Calculated properties

| Formula | Space group | Case | lab value | Theory | Remark | Mean atomic volume [Å³/atom] |
|---|---|---|---|---|---|---|
| SbGa2Al3As6 | P3m1, trigonal | - | - | PBEsol+SOC | - | 24.3 |
| Al2CTe | I-42d | - | - | WC | - | 18.5 |
| zinc-blende magnesium selenide | - | - | - | DFT (r2SCAN) | - | 26.2 |
| BaPtInSn2 | Imm2, orthorhombic | -1.6% biaxial strain in the (001) plane | - | DFT-PBEsol | - | 25.9 |
| LT-TiPtGe | - | -3% biaxial strain in the (110) plane | - | DFT-PBEsol | - | 16.6 |
| MgCd2Zn2Se5 | Imm2, orthorhombic | - | - | DFT (r2SCAN) | - | 25.8 |
| tricalcium tungstate | C2/m, monoclinic | +3% uniaxial strain along [100] | unstrained Ca3WO6 (P21/c): volume = 12.91 Å³/atom (diffraction) | PET-MAD-S 1.6+D3(BJ) (machine-learned potential) | - | 13.1 |
| GaAlP2 | P-4m2 | +1% biaxial strain in the (001) plane | - | TPSS | - | 20.9 |
| YLuV2Se8 | I-4 | - | - | hybrid DFT (HSE06) | - | 24.6 |
| NbMoSi4 | C2/m | at 1.5 GPa | - | DFT-PBEsol | - | 13.8 |
| Al2B3N5 | Imm2, orthorhombic | - | - | DFT (r2SCAN) | - | 7.6 |
| nitrogen dioxide | Im-3, cubic | at 1 GPa | NO2 (Im-3) at ambient pressure: volume = 12.94 Å³/atom (100 K, diffraction) | rVV10 | - | 12.1 |
| AuBiS2 | R-3m | -1.5% biaxial strain in the (0001) plane | - | WC | - | 28.1 |
| Sn5C | P3m1, trigonal | - | - | hybrid DFT (HSE06) | - | 28.5 |
| Nb2WAl3 | R-3m, rhombohedral | - | - | optB86b-vdW | - | 16.2 |
| V2NbMoC3 | R3m, rhombohedral | - | - | vdW-DF-cx | - | 10.7 |
| MgHgC4N4S4 | I-4, tetragonal | - | - | OFR2 | doubtful: it relaxed to a cell whose proportions differ from the given one's by over 8% | 18.7 |
| WZrS2Se2 | P3m1, trigonal | - | - | BEEF-vdW | - | 23.2 |
| Ga2AlSb3 | Cmc21 | - | - | BEEF-vdW | - | 30.6 |
| Ba2Ca2Au4As3P | Cm | - | - | hybrid DFT (HSE06) | - | 24.4 |
| Zn2CdAl3Bi3Te3 | Cm | - | - | PET-MAD-S 1.6+D3(BJ) (machine-learned potential) | - | 31.0 |
| Mo3Rh | Pm-3n | - | - | HSE03+SOC | - | 15.0 |
| KVCl6 | F-43m | - | - | hybrid DFT (HSE06) | - | 30.4 |
| CuCl3 | C2/m, monoclinic | -1.2% uniaxial strain along [001] | - | r2SCAN+D4 | - | 21.7 |